Computed values

GaInP2 (#156) ([0001] axis strained uniaxially by +2%) was studied in PBEsol+SOC, where its calculated smallest valence-to-conduction band gap at the same k-point equals 0.501 eV. In the lab, unstrained GaInP2 (alloy, F-43m) shows a band gap of 1.9 eV (295 K).
A 2D form of BiSbI6 (uniaxial strain of +1% parallel to the shortest primitive vector) was studied in LDA, where its IP equals 6.17 eV.